First-principles data

- TaNb2N3 (P-6m2), (11-20) surface, 7.3 Å film: r²SCAN electron work function 4.29 eV
- Se2 Ta1 (No. 194): PET-OMAD-S (machine-learned potential) (remark: doubtful: it includes the strain energy of another functional's geometry) formation enthalpy -0.83 eV atom⁻¹
- ScInYGaN4 (P2/m), neutral Y vacancy, 32-atom cell, from the pure elements: BLYP (remark: doubtful: it includes the strain energy of another functional's geometry) energy of formation 6.91 eV
- ordered MoS1.5Se0.5 (No. 8), sheet, 2 layers: HSE06@PBE calculated energy band gap 1.55 eV [experiment: MoS1.5Se0.5 (alloy, P63/mmc): optical gap 1.79 eV (1 layer, photoluminescence)]
- PtSn4-type IrSn4 (110), 11.3 Å film: r²SCAN (remark: doubtful: it includes the strain energy of another functional's geometry) surface energy 0.76 J m-2
- ordered HfS1.5Se0.5 (No. 156), niobium incorporated on the hafnium sublattice (NbHf) (next to 6 S), under -1.5% of biaxial strain in the (0001) plane, 1 in 8: HSE06 (remark: doubtful) cell spin magnetic moment 0.498 μB, maximum spin magnetic moment on a single atom 0.281 μB
- Mg2 S3 Se3 Sn1 Zn3 (No. 157), arsenic incorporated on the selenium sublattice (AsSe), 1 in 9: r²SCAN (remark: doubtful) cell spin magnetic moment 1 μB
- delafossite CuInO2 (R-3m), (11-20) surface, 10.1 Å film: GGA-PBE ionization energy 4.60 eV
- alpha-MoGe2 (010), 7.0 Å film: GGA-PBEsol (remark: doubtful: it includes the strain energy of another functional's geometry) surface energy 2.00 J m-2
- Mo1 S1 Te1 (No. 164), bromine incorporated on the sulfur sublattice (BrS), 1 in 8: MACE-MPA-0+D3(BJ) (machine-learned potential) substitutional energy 0.51 eV
- Mg1 O2 Pb1 (100) (No. 129), 6.0 Å film: PBE+D3(BJ) (remark: doubtful: it includes the strain energy of another functional's geometry) surface energy 0.96 J m-2
- Cd2ZnS2Se (I-4m2), (100) surface, 6.1 Å film: LDA ionization energy 5.81 eV
- Fe3Pd (Cmmm), (010) surface, 6.3 Å film: GGA-PBE surface energy 1.78 J m-2
- beta-Ge3N4, carbon incorporated on the nitrogen sublattice (CN) (site 1 of 2), 12.5% C: GGA-PBE calculated largest Eg near the Fermi energy 0.636 eV, calculated HOMO-LUMO gap 0.226 eV
- Mo1 Ta1 W1 (100) (No. 42), 6.4 Å film: r²SCAN near-Fermi-level density of states (DOS, window half-width ≈ 0.2 eV) 1.220 states/eV per atom
- diamond cubic Si (Fd-3m), (001) surface, 16.3 Å film, hydrogen-capped: PW91 calculated Eg (direct) 0.924 eV [experiment: bulk Si (diamond, Fd-3m): smallest direct gap 3.4 eV (approximate)]
- ordered PdGe0.5Si0.5 (No. 26): PET-MAD-S 1.6 (machine-learned potential) formation enthalpy -0.45 eV atom⁻¹
- Se4 Sn1 Zr1 (No. 10), bismuth incorporated on the tin sublattice (BiSn), 1 in 4: PBE+D3(BJ) (remark: doubtful) near-Fermi-level density of states (DOS, window half-width ≈ 0.4 eV) 0.259 states/eV per atom
- rhombohedral BiI3 (No. 148), sheet, 2 layers: LDA CBM depth below vacuum 4.18 eV
- ordered InTe0.5Se0.5 (No. 8), sheet, 2 layers: rev-vdW-DF2 (remark: doubtful) CBM depth below vacuum 4.78 eV
- BaRu2P2 (I4/mmm), (101) surface, 7.6 Å film: GGA-PBE (remark: doubtful: it includes the strain energy of another functional's geometry) surface energy 1.39 J m-2
- As1 Ga1 (No. 166), neutral vacancy on the gallium sublattice (VGa), 28-atom cell, As-rich: GGA-PBEsol energy of formation 1.84 eV
- Mo1 S1 Se1 (No. 164), tellurium incorporated on the sulfur sublattice (TeS), 1 in 8: PBE+D3(BJ) a-axis length 3.228 Å, cell parameter along the c axis 12.60 Å, average distance from the dopant site to its 3 nearest neighbors 2.690 Å, relative change in volume per atom 2.730 %
- Ba1 Nb2 O6 Sr1 (No. 123), neutral interstitial hydrogen (H_i), 30-atom cell, from the pure elements: SevenNet-0 (machine-learned potential) energy of formation 1.02 eV